{"compound": "TiTaSi2", "space_group": "#123", "method": "RPBE", "density of states within about 0.2 eV of the Fermi level [states/eV per atom]": 0.577, "mean Fermi velocity [10⁵ m/s]": 4.212}
{"compound": "SrRu2P2", "space_group": "I4/mmm", "method": "GGA-PBEsol", "bulk modulus [GPa]": 95}
{"compound": "β-W-type Nb3In", "method": "SevenNet-l3i5 (machine-learned potential)", "volume [Å³ per atom]": 19.0, "observed": "volume = 18.64 Å³/atom (diffraction)"}
{"compound": "Al2NP", "space_group": "#156", "method": "PET-OMAD-S (machine-learned potential)", "remark": "without LO-TO splitting", "highest zone-center phonon frequency [cm⁻¹]": 665}
{"compound": "In3N2As", "space_group": "#156", "method": "GGA-PBE", "density of states within about 0.2 eV of the Fermi level [states/eV per atom]": 0.166}
{"compound": "Nb2InC MAX phase", "method": "GGA-PBEsol", "density of states within about 0.2 eV of the Fermi level [states/eV per atom]": 0.440}
{"compound": "cubic BaF2", "method": "PET-OMAD-S (machine-learned potential)", "longitudinal speed of sound in a polycrystal [km/s]": 4.319, "transverse speed of sound in a polycrystal [km/s]": 2.108, "elastic Debye temperature [K]": 262.1, "observed": "longitudinal speed of sound = 4.342 km/s (fluorite, 298 K, Hill average, pulse superposition), transverse speed of sound = 2.28 km/s (fluorite, polycrystal), Debye temperature = 282 K (from elastic constants, ultrasonic elastic constants at low temperature)"}
{"compound": "wurtzite ZnO", "space_group": "P63mc", "system": "at 8 GPa", "method": "PET-OMAD-S (machine-learned potential)", "volume [Å³ per atom]": 11.2, "observed": "ZnO (P63mc) at ambient pressure: volume = 11.80 Å³/atom (diffraction)"}